AlGaIn₂SbAs₃ (space group P1, No. 1) was studied in r2SCAN meta-GGA, where its volume equals 27.0 A^3/atom.

AlMo₂ (space group P6₃/mmc, No. 194) was studied in SevenNet-l3i5 (machine-learned potential), where its volume equals 15.4 A^3/atom.

Within vdW-DF3-opt1, CdNa₂GeSe₃S (space group Cm, No. 8) is found to have a volume of 23.0 A^3/atom.

Ruddlesden-Popper RuBa₂O₄ was studied in SevenNet-l3i5 (machine-learned potential), where its volume equals 15.9 A^3/atom.

MoTi₄ZrN₆ (space group P3m1, No. 156) was studied in DFT (PBEsol), where its volume equals 9.8 A^3/atom.

ordered CdSe₀.₅Te₀.₅ (space group P3m1, No. 156) was studied in DFT (PBEsol), where its volume equals 31.1 A^3/atom.

ZnCuBa₂ (space group R3m, No. 160) was studied in DFT-LDA, where its volume equals 32.7 A^3/atom.

Cd₂Ge₂AsP₃ (space group C2, No. 5) (-1% axial strain in the [100] direction) was studied in r2SCAN meta-GGA, where its volume equals 23.0 A^3/atom.

ordered Ga₀.₅Al₀.₅N (space group Cm, No. 8) was studied in DFT (PBEsol), where its volume equals 10.9 A^3/atom.

Pb₅SSe₃Te (space group I4mm, No. 107) was studied in HISS, where its volume equals 30.0 A^3/atom.

Within DFT (PBEsol), Mg₃SrS₄ (space group P4/mmm, No. 123) is found to have a volume of 20.1 A^3/atom.

LiGaTe₂ (lithium gallium telluride) (space group R-3m, No. 166) was studied in HSE06 hybrid DFT, where its volume equals 24.5 A^3/atom.

Sr₂H₃Br (space group P-3m1, No. 164) was studied in r2SCAN meta-GGA, where its volume equals 18.1 A^3/atom.

Within vdW-DF, InIr₂Mg (space group Fm-3m, No. 225) is found to have a volume of 16.8 A^3/atom.

In experiments on WN (P-6m2), the volume is 10.23 Å³/atom (diffraction). δ-WN (space group P-6m2) was studied in PET-OMAD-S (machine-learned potential), where its volume equals 10.1 A^3/atom.

In the lab, MoY2O6 (C2/c) shows a volume of 12.70 Å³/atom (diffraction). Within DFT (PBEsol), MoY₂O₆ (space group I-42m, No. 121) is found to have a volume of 14.0 A^3/atom.